Computed values

ScPb2NbO6 (space group Amm2), -1.5% biaxial strain in the (100) plane / DFT-PBE / longest distance from Sc to its first shell of neighbours 2.175 Å / strain normal to the (100) plane 1.045 %
ordered In0.8Al0.2P (space group Imm2), -2.4% biaxial strain in the (100) plane / DFT-PBE / volume 24.4 Å³/atom
ZrPdTe4 (space group P2/m) / revTPSS (remark: doubtful: it includes the strain energy of another functional's geometry) / formation energy -0.51 eV/atom
NbVO5 (space group Cm), -3.6% biaxial strain in the (001) plane, other dimensions held / RPBE / theoretical smallest direct gap 2.097 eV
MoCrS4 (space group P-6m2), +1.2% biaxial strain in the (0001) plane / PBE+D3(BJ) / lattice constant a 3.124 Å / lattice constant c 11.92 Å / density 4.551 g/cm³ / mean distance to the nearest neighbour 2.351 Å / shortest distance from Mo to its first shell of neighbours 2.395 Å / longest distance from Mo to its first shell of neighbours 2.395 Å
rock-salt HfN (space group Fm-3m) / PET-OMAD-S (machine-learned potential) / elastic Debye temperature 495.1 K; vs lab value: Debye temperature 291 K (NaCl type, 298 K, diffraction, X-ray Debye-Waller factors)
PbSnAs2 (space group R3m) / PET-OMAD-S+D3(BJ) (machine-learned potential) / formation energy 0.14 eV/atom
Sr2MoO4 (space group I4/mmm), on the lattice of Sr2MnO4 / DFT-PBE / density of states within about 0.4 eV of the Fermi level 0.288 states/eV per atom
RbCuTiN2 (space group P-4m2) / DFT-PBE / hole mass (harmonic mean over directions) 1.455 m_e
HfGeO4 (space group Cmmm) / rSCAN / volume 10.9 Å³/atom; vs lab value: HfGeO4 (I41/a): volume 10.34 Å³/atom (diffraction)
Mg3CdZn2Te6 (space group P3m1) / DFT-PBEsol / mean electron effective mass 0.11 m_e
ordered Ge0.5Si0.5O2 (space group P2), -1.5% uniaxial strain along [001] / DFT (LDA) (remark: doubtful) / hole mass (harmonic mean over directions) 4.557 m_e
Hg2BiBr (space group P3m1) / PET-OMAD-S (machine-learned potential) / lowest optical phonon at the zone centre (negative if imaginary) 32.88 cm⁻¹
wurtzite AlN (space group P63mc) / RPBE / mean electronic relative permittivity 4.485 / long-wavelength refractive index (mean over directions) 2.118 / birefringence (extraordinary less ordinary index) 0.054; vs lab value: electronic permittivity 4.6, refractive index 2.2
AuHgPb8 (space group C222), -3% biaxial strain in the (010) plane / MACE-MPA-0 (machine-learned potential) / volume 30.8 Å³/atom
ZrW2N3 (space group I4/mmm) / DFT-r2SCAN / volume 10.7 Å³/atom